V2BaSiO8 (P-3); DFT-r2SCAN; formation energy -2.85 eV per atom
Ru2PtBa6O12Cl2 (P-3m1); DFT-r2SCAN; formation energy -2.27 eV per atom
Sr2MnTeO6 (I4/m); r2SCAN+U; formation energy -2.42 eV per atom
PdGdSb2 (P4/nmm); DFT-r2SCAN; formation energy -0.87 eV per atom
V2Ba3S8 (R-3m); r2SCAN+rVV10; formation energy -1.72 eV per atom
CuCa2SrF8 (P-1); DFT-r2SCAN; formation energy -3.59 eV per atom
Li2PbGeS4 (I-42m); DFT-r2SCAN; formation energy -0.95 eV per atom
vanadium monoxide (Pmmn); r2SCAN+U; formation energy -2.12 eV per atom; vs observed: VO (Fm-3m): formation enthalpy = -420 kJ/mol (298 K)
defect chalcopyrite In2HgTe4; r2SCAN+rVV10; formation energy -0.38 eV per atom
Rh4InLiO8 (F-43m); DFT-r2SCAN; formation energy -1.21 eV per atom
γ2-Al8Cr5; DFT-r2SCAN; formation energy -0.05 eV per atom; vs observed: formation enthalpy = -197 kJ/mol (γ2)
langasite-type Zn3La3SbSi2O14; DFT-r2SCAN; formation energy -2.77 eV per atom
Th2PbRb2Te6 (C2/m); r2SCAN+rVV10; formation energy -1.27 eV per atom
zinc germanium arsenide (P-4m2); DFT-r2SCAN; formation energy -0.20 eV per atom; vs observed: ZnGeAs2 (I-42d): formation enthalpy = -73.2 kJ/mol, or -0.19 eV/atom
HgAg2GeTe3Se (Cm); r2SCAN+rVV10; formation energy -0.12 eV per atom
Ba2GaHP4O14 (P-1); DFT-r2SCAN; formation energy -2.60 eV per atom
Ba2Sb2O7 (Imma); DFT-r2SCAN; formation energy -2.24 eV per atom
Al2Ag2TeS3 (C2); DFT-r2SCAN; formation energy -0.77 eV per atom
Au2O7Se2 (Pba2); r2SCAN+rVV10; formation energy -0.51 eV per atom
magnesium sulfate (Pnma); DFT-r2SCAN; formation energy -2.12 eV per atom; vs observed: formation enthalpy = -1290 kJ/mol (powder, 298.15 K, HCl solution calorimetry by Ko and Daut)
Al2Cu2Te3S (C2); r2SCAN+rVV10; formation energy -0.51 eV per atom
purple gold (AuAl2); DFT-r2SCAN; formation energy -0.48 eV per atom; vs observed: formation enthalpy = -30.2 kcal/mol (298 K)
Rh3HoSi2 (P6/mmm); DFT-r2SCAN; formation energy -1.09 eV per atom
AlInZnF6 (Imma); DFT-r2SCAN; formation energy -2.98 eV per atom
vanadium(V) oxide (C2/m); r2SCAN+rVV10; formation energy -2.49 eV per atom; vs observed: V2O5 (Pmmn): formation enthalpy = -373 kcal/mol (298 K)
monoclinic tantalum trisulfide; r2SCAN+rVV10; formation energy -0.96 eV per atom
V4Cu3YO12 (C2/m); r2SCAN+U; formation energy -2.20 eV per atom
epsilon-Sn2Au; DFT-r2SCAN; formation energy -0.09 eV per atom; vs observed: formation enthalpy = -42.43 kJ/mol (ε, 273 K)
NiMnTeO6 (P42nm); r2SCAN+U; formation energy -1.44 eV per atom
CsFe3Se2O6F6 (P-3m1); r2SCAN+U; formation energy -1.99 eV per atom
WAlO4 (Cmmm); r2SCAN+U; formation energy -2.67 eV per atom
Ba2ZrSnO6 (Fm-3m); DFT-r2SCAN; formation energy -3.06 eV per atom